First-principles data

Formula, Space group, System, Functional, Remark, Result, experiment
V2S3, "R-3c, no. 167", -, DFT-LDA, -, electronic DOS in a window of about ±0.2 eV centered on the Fermi energy 0.486 states/eV per atom, -
In2SSe2, C2/m, "sheet, 1 layer", DFT-LDA, -, theoretical bandgap energy 1.49 eV, -
LaNiO3, "R-3c, no. 167", -, r2SCAN meta-GGA, -, electronic DOS in a window of about ±0.4 eV centered on the Fermi energy 0.116 states/eV per atom; spin polarization near the Fermi level 92.78 %; highest spin magnetic moment among all atomic sites 1.006 Bohr magnetons, -
MgYAu2, P4/mmm, -, r2SCAN meta-GGA, -, volume per atom 20.4 Å³/atom, -
Zr3S, "Cmcm, no. 63", "(010)-oriented surface, d_slab = 15.0 Å", r²SCAN+SOC, -, theoretical bandgap energy 0.00 eV, -
A15 Nb3Si, "Pm-3n, no. 223", "Pt_Si defect, sublattice concentration 1/8", r²SCAN+SOC, -, electronic DOS in a window of about ±0.4 eV centered on the Fermi energy 0.924 states/eV per atom, -
Ba3Cr2S6, "R-3c, no. 167", "neutral V_Cr defect (site 2 of 2), 44-atom host supercell, chemical potentials taken from the elemental phases", r²SCAN+rVV10, not the ground state; doubtful: it includes the strain energy of another functional's geometry, defect formation enthalpy ΔH_f 5.64 eV, -
Zr2TaNb3N2, "Imma, no. 74", -, r²SCAN+D3(BJ)-ATM, -, electronic DOS in a window of about ±0.4 eV centered on the Fermi energy 0.679 states/eV per atom; enthalpy of mixing ΔH_mix from the P4/nmm end members ZrNb2N and ZrTa2N 0.602 meV per atom, -
FePt2Ni, C2/m, -, DFT (PBEsol), -, net magnetic moment μ 1.18 μ_B/atom, -
V2Fe3Al, "P4/mmm, no. 123", -, DFT (PBEsol), without LO-TO splitting, highest Γ-point phonon frequency 389 cm⁻¹, -
TiPtCu4, "F-43m, no. 216", "Hf_Ti defect, sublattice concentration 1/4", r²SCAN+SOC, -, energy of substitution -0.71 eV, -
Co5PdNi6, "Cmmm, no. 65", -, HSE06 hybrid DFT, -, theoretical bandgap energy 0.00 eV, -
SnSi6C7, "R3, no. 146", "neutral V_Si defect (site 2 of 2), 28-atom host supercell, chemical potentials taken from the elemental phases", r2SCAN meta-GGA, -, defect formation enthalpy ΔH_f 7.53 eV, -
alpha-PbO2-type SnO2, "Pbcn, no. 60", "Li_Sn defect, sublattice concentration 1/16", HISS, -, theoretical widest DOS gap near the Fermi level E_F 2.780 eV; theoretical energy gap between occupied and unoccupied states 2.780 eV; total spin moment per cell 3 Bohr magnetons; highest spin magnetic moment among all atomic sites 0.865 Bohr magnetons, "SnO2 (Pbcn): band gap = 3.74 eV (film, optical transmission)"
Hf2MnIr, "Fm-3m, no. 225", "neutral V_Hf defect, 32-atom supercell", r2SCAN meta-GGA, -, mean outward relaxation of the nearest neighbours around the defect 0.055 angstrom; maximum change in position of a host atom 0.104 angstrom, -
Mg2SiO4, "P-3m1, no. 164", "Co_Mg defect (site 2 of 2), sublattice concentration 1/12", HSE06 hybrid DFT, -, lattice parameter a 5.948 angstrom; unit-cell parameter c 4.782 angstrom; average of the 6 shortest interatomic distances from the doping site 2.101 angstrom; relative change in mean atomic volume 0.180 %, -